HSE06 hybrid DFT run on As1 Cs1 Zn1 (P-6m2, #187) finished: calculated minimum vertical band gap = 1.126 eV, hole effective mass (harmonic mean over directions) = 0.201 m_e, modulus of rigidity (Hill average) = 21.69 GPa, Hill-averaged Young's modulus = 53.89 GPa, C11 = 88.05 GPa, C12 = 27.25 GPa
r2SCAN meta-GGA run on Al1 Fe1 (Imma, #74), (001)-plane biaxial strain: +3%, cell clamped out of plane finished: density of states within about 0.2 eV of the Fermi energy = 0.573 states/eV per atom, mean Fermi velocity ⟨vF⟩ = 3.838 10⁵ m/s, spin polarisation near the Fermi level = -58.34 %, highest spin magnetic moment among all atomic sites = 2.540 Bohr magnetons, strain energy = 22.31 meV/atom, average in-plane normal stress (+ tensile, − compressive) = 8.645 GPa [experiment: unstrained Al1 Fe1 (Pm-3m): ordered moment = 0 μB (for Fe)]
GGA-PBEsol run on Ga1 O4 V1 (Fd-3m, #227) finished: hole effective mass (harmonic mean over directions) = 1.855 m_e, modulus of rigidity (Hill average) = 42.05 GPa, Hill-averaged Young's modulus = 117.4 GPa, Voigt-Reuss-Hill Poisson ratio ν_VRH = 0.396
GGA-PBEsol run on Br6 Cs1 Hf1 Rb1 (I-4, #82) finished: formation enthalpy = -1.81 eV/atom
PBE0 run on 3R-MoTe2 finished: calculated band gap = 1.89 eV [experiment: MoTe2 (2H): band gap = 1.0 eV (bulk, approximate value)]
MACE-MPA-0 (machine-learned potential) run on Ir1 Mo1 V2 (P4/mmm, #123) finished: modulus of rigidity (Hill average) = 93.22 GPa, Hill-averaged Young's modulus = 247.5 GPa, C11 = 365.3 GPa, C12 = 149.5 GPa, C13 = 194.3 GPa, C33 = 345.4 GPa
GGA-PBEsol run on stannite-type Cu2HgSnSe4, +1% [110] uniaxial strain finished: strain energy = 0.459 meV/atom, tension-positive uniaxial stress = 0.604 GPa
GW (G0W0@r2SCAN) run on Mg2 Se1 Te3 Zn2 (R3m, #160), -1% [11-20] uniaxial strain finished: calculated minimum vertical band gap = 2.765 eV
r2SCAN meta-GGA run on Cd1 Cs1 K1 S2 (P3m1, #156) finished: hole effective mass (harmonic mean over directions) = 2.308 m_e
HSE06 hybrid DFT run on SrGe2Cl6 (C2/m) (remark: doubtful: it includes the strain energy of another functional's geometry) finished: formation enthalpy = -1.33 eV/atom
GGA-PBEsol run on O3 Pb1 Si1 (Pm-3m, #221), (001)-plane biaxial strain: -4.5% (remark: without LO-TO splitting) finished: highest phonon wavenumber at q = 0 (without LO–TO splitting) = 722 1/cm
HSE06 hybrid DFT run on S1 Sn1 Te1 (I2_12_12_1, #24), -1% [100] uniaxial strain finished: longest Te bond length in the first coordination shell = 2.742 Å, strain averaged over the two transverse directions = 0.197 %
GGA-PBEsol run on Ta3 W5 (Pmm2, #25) (remark: without LO-TO splitting) finished: highest phonon wavenumber at q = 0 (without LO–TO splitting) = 242 1/cm
GGA-PBEsol run on Al3 In1 P2 Sb2 (R3m, #160), (0001)-plane biaxial strain: +1% (remark: without LO-TO splitting) finished: highest phonon wavenumber at q = 0 (without LO–TO splitting) = 421 1/cm
MACE-MPA-0 (machine-learned potential) run on Pb2 S2 Se1 Zn1 (C2/c, #15), using the Pb2SnSeS2 cell parameters finished: lowest Γ-point phonon frequency excluding acoustic modes (imaginary reported as negative) = -144.4 1/cm
HSE06+D3(BJ) run on S1 Se7 Sn3 Ti1 (P3m1, #156) finished: calculated band gap = 0.60 eV
r2SCAN meta-GGA run on Nb5 Sn1 (Cmmm, #65) finished: density of states within about 0.2 eV of the Fermi energy = 0.799 states/eV per atom, ħω_p (directional average) = 3.887 eV, orientation-averaged ρλ product = 12.82 10⁻¹⁶ Ω m²
AM05 run on Al3 Fe2 Mn1 (P4/mmm, #123) finished: cell volume per atom = 11.8 A^3/atom
r2SCAN+D3(BJ)-ATM run on Nb2 Ta3 V1 (R-3m, #166) finished: formation enthalpy = 0.11 eV/atom
r2SCAN meta-GGA run on Nb1 Ni3 (Pmmn, #59) (remark: without LO-TO splitting) finished: highest phonon wavenumber at q = 0 (without LO–TO splitting) = 268 1/cm
GGA-PBEsol run on Al3 In1 P1 Sb3 (R3m, #160) finished: cell volume per atom = 27.9 A^3/atom
HSE06 hybrid DFT run on Ga5 Sb3 Te3 (Pmm2, #25) finished: calculated band gap = 0.69 eV
r2SCAN meta-GGA run on As4 Mo2 Ta1 W1 (Pmm2, #25) finished: density of states within about 0.2 eV of the Fermi energy = 0.491 states/eV per atom
DFT-LDA run on Zr2Ni2Sn (Cmmm), +1.5% biaxial strain in the (010) plane (remark: without LO-TO splitting) finished: highest phonon wavenumber at q = 0 (without LO–TO splitting) = 259 1/cm